{"compound": "CsCl-type TiFe", "system": "(001) in-plane biaxial strain of +2.4%", "method": "PBEsol", "mean Fermi velocity [10⁵ m/s]": 4.217, "energy relative to the unstrained cell [meV/atom]": 20.54, "mean in-plane stress, positive in tension [GPa]": 10.57}
{"compound": "fcc La", "method": "r2SCAN", "mean Fermi velocity [10⁵ m/s]": 4.139}
{"compound": "GaAl", "space_group": "C2/m, #12", "system": "+3% biaxial (001) strain at constant perpendicular cell length", "method": "PBEsol", "mean Fermi velocity [10⁵ m/s]": 12.94, "energy relative to the unstrained cell [meV/atom]": 14.45, "mean in-plane stress, positive in tension [GPa]": 4.168}
{"compound": "MoPtSi", "space_group": "F-43m, #216", "method": "PBE", "mean Fermi velocity [10⁵ m/s]": 2.367, "shear modulus (Hill average) [GPa]": 5.02, "Young's modulus (Hill average) [GPa]": 14.92, "elastic constant C11 [GPa]": 191.2, "elastic constant C12 [GPa]": 187.7, "elastic constant C44 [GPa]": 9.80}
{"compound": "GaAl2", "space_group": "I4/mmm, #139", "method": "PBE", "mean Fermi velocity [10⁵ m/s]": 13.15}
{"compound": "IrAl3", "space_group": "R-3m, #166", "system": "under uniaxial strain of -2.4% in the [1-100] direction", "method": "LDA", "remark": "doubtful", "mean Fermi velocity [10⁵ m/s]": 6.463}
{"compound": "L12 Cu3Ag", "system": "(001) in-plane biaxial strain of -2%", "method": "rVV10", "remark": "doubtful", "mean Fermi velocity [10⁵ m/s]": 8.357}
{"compound": "TaCo", "space_group": "Pm-3m, #221", "method": "PBEsol", "remark": "not the ground state", "mean Fermi velocity [10⁵ m/s]": 2.625, "spin polarisation near the Fermi level [%]": -4.56, "largest spin moment on one atom [μB]": 1.340}
{"compound": "LiRh", "space_group": "P-6m2, #187", "system": "(0001) in-plane biaxial strain of -2%", "method": "LDA", "mean Fermi velocity [10⁵ m/s]": 4.874, "energy relative to the unstrained cell [meV/atom]": 15.49, "mean in-plane stress, positive in tension [GPa]": -10.50}
{"compound": "CuAl", "space_group": "P4/mmm, #123", "method": "PBE", "remark": "doubtful", "mean Fermi velocity [10⁵ m/s]": 8.623}
{"compound": "PtZn", "space_group": "P63/mmc, #194", "method": "LDA", "mean Fermi velocity [10⁵ m/s]": 5.385}
{"compound": "δ-NbN", "method": "RPBE", "remark": "doubtful", "mean Fermi velocity [10⁵ m/s]": 7.996}
{"compound": "FeCo2Si", "space_group": "Fm-3m, #225", "method": "r2SCAN", "mean Fermi velocity [10⁵ m/s]": 8.149, "largest spin moment on one atom [μB]": 3.058, "observed": "ordered moment = 2.6 μB (L2_1 full Heusler, for Fe, 300 K, XMCD at L2)"}
{"compound": "Ba3Ca", "space_group": "Fm-3m, #225", "method": "PBE", "remark": "doubtful", "mean Fermi velocity [10⁵ m/s]": 2.149}
{"compound": "PtNi", "space_group": "Pmmn, #59", "method": "PBEsol", "remark": "doubtful", "mean Fermi velocity [10⁵ m/s]": 2.538}
{"compound": "AuSbS2", "space_group": "C2/m, #12", "method": "PBEsol+D3(BJ)", "remark": "doubtful", "mean Fermi velocity [10⁵ m/s]": 8.254}